## tetragonal NiPd<sub>2</sub>WGe<sub>2</sub> in P-4m2, no. 115, at a pressure of 6 GPa
DFT-PBEsol results
volume: 14.2 A^3/atom

## tetragonal AlCu<sub>2</sub>Ti in P4/mmm, no. 123
DFT-r2SCAN results
volume: 13.5 A^3/atom
measured: AlCu2Ti (Fm-3m): volume = 13.66 Å³/atom (diffraction)